First-principles data

1. MnCoSi4 in No. 123: r2SCAN E_f -0.23 eV per atom
2. CsRbSe in F-43m: HSE06 E_f -1.16 eV per atom
3. NbAsS in No. 71: HSE06 E_f -0.79 eV per atom
4. NaLaAuAs in No. 216: PET-OMat-S (machine-learned potential) E_f -0.83 eV per atom
5. In3AlN3As in No. 8: MACE-MPA-0 (machine-learned potential) E_f -0.15 eV per atom
6. AgTaPt2 in Pmm2: PBEsol E_f -0.33 eV per atom
7. NbB2 (niobium diboride) in No. 194: PBEsol E_f -0.70 eV per atom [measured: NbB2 (P6/mmm): formation enthalpy = -181 kJ/mol (298 K, direct synthesis calorimetry)]
8. Na3Ag2AuF6 in No. 12: PET-MAD-S 1.6 (machine-learned potential) E_f -2.03 eV per atom